Simulation summary

Calculations on VCo$_3$ (0001) in #166 (13.9 Å film) with r²SCAN (remark: doubtful) yield a magnetic moment of 0.5 μB per atom. With HSE06, we obtain for nickel-site cobalt ($\mathrm{Co_{Ni}}$) in LaPdNi$_3$B in #191 (1 in 18) an electronic DOS in a window of about ±0.4 eV centered on the Fermi energy of 0.300 states/eV per atom. Calculations on the (001) surface of MgZrRh in Pnma (4.1 Å film) with HSE06 yield a work function of 2.8 eV. Calculations on RuCoCuAl in #216 with PBEsol yield a ΔE$_f$ of -0.1 eV per atom. Calculations on RuRh$_4$Al$_5$ (110) in #123 (4.2 Å film) with r²SCAN yield a work function of 4.8 eV. With PBEsol, we obtain for Bi$_2$S$_2$Te in #69 an electronic DOS in a window of about ±0.4 eV centered on the Fermi energy of 0.430 states/eV per atom. Calculations on Ba$_2$SrBr$_6$ in #157 with vdW-DF-cx yield a calculated largest gap near E$_F$ of 3.801 eV and a calculated energy gap between occupied and unoccupied states of 3.801 eV. With HSE06, we obtain for Ag$_2$Cu$_7$ (110) in #139 (5.8 Å film) a calculated bandgap of 0.0 eV. With PBEsol, we obtain for CsKNiC$_4$N$_4$ in #15 a calculated largest gap near E$_F$ of 3.078 eV and a calculated energy gap between occupied and unoccupied states of 3.078 eV. With r²SCAN, we obtain for Pd$_4$NiIn$_5$ (110) in #123 (9.1 Å film) a work function of 4.5 eV. With PBEsol, we obtain for Ca$_2$Fe$_2$Ge$_2$N (010) in #12 (7.9 Å film) a surface energy σ of 1.7 J/m^2. Calculations on selenium-site phosphorus ($\mathrm{P_{Se}}$) in AuGaSe$_2$ in #84 (1 in 16) with MS0 yield a total spin magnetic moment of the cell of 1 μB and a maximum atom-resolved spin moment of 0.293 μB. Calculations on aluminum-site zinc ($\mathrm{Zn_{Al}}$) in β-lithium aluminum hydride (25% Zn) with r²SCAN (remark: doubtful) yield a change in cell volume per atom of -1.989 %. Calculations on neutral interstitial nitrogen ($\mathrm{N_{i}}$) in Sr$_3$MnN$_3$ in #63 (28-atom cell) with r²SCAN+rVV10 yield a total spin magnetic moment of the cell of 1 μB and a maximum atom-resolved spin moment of 1.663 μB. Calculations on BaCoSi in #129 with r²SCAN yield a ΔE$_f$ of -0.4 eV per atom. Calculations on Hf$_3$RhCo$_2$ (101) in #123 (11.9 Å film) with r²SCAN yield an electronic DOS in a window of about ±0.2 eV centered on the Fermi energy of 0.492 states/eV per atom, a spin polarisation of the electronic states near the Fermi level of 40.77 % and a maximum atom-resolved spin moment of 1.523 μB. Calculations on the (110) surface of RhCu8 in I4/mmm (16.1 Å film) with r²SCAN yield a work function of 4.6 eV. With r²SCAN, we obtain for a neutral tungsten-on-aluminum antisite ($\mathrm{W_{Al}}$) (site 1 of 3) in WAl$_3$ in #25 (32-atom cell) a mean radial shift ⟨Δr⟩ of the defect's first neighbours (negative if inward) of 0.003 angstrom and a maximum displacement of a host atom from its unrelaxed position of 0.035 angstrom. With PBEsol, we obtain for YRu2Ge2 in I4/mmm a volume per atom of 17 Å^3/atom. In the lab, it shows a volume of 17.56 Å³/atom (diffraction). Calculations on neutral interstitial sulfur ($\mathrm{S_{i}}$) in Y$_2$CS in #166 (28-atom cell, from the pure elements) with LDA (remark: doubtful: it includes the strain energy of another functional's geometry) yield a ΔE$_f$ of 0.3 eV. Calculations on D019 Co$_3$Pt (0001) in #194 (6.1 Å film) with HSE06 (remark: doubtful: it includes the strain energy of another functional's geometry) yield a surface energy σ of 1.3 J/m^2. Calculations on the (110) surface of Hf2FePtSb2 in I-42d (6.6 Å film) with PBEsol yield a ⟨d$_{NN}$⟩ of 2.561 angstrom, a separation of the film's two opposite outermost atomic planes of 4.768 angstrom and a shortest interatomic distance d$_{min}$ of 2.494 angstrom. Calculations on Ba2CaZn11 in Immm with r²SCAN yield a calculated bandgap of 0.0 eV. With PBEsol, we obtain for indium-site zinc ($\mathrm{Zn_{In}}$) in TaRu$_2$In in #123 (1 in 8) a ΔE$_{sub}$ of -0.3 eV.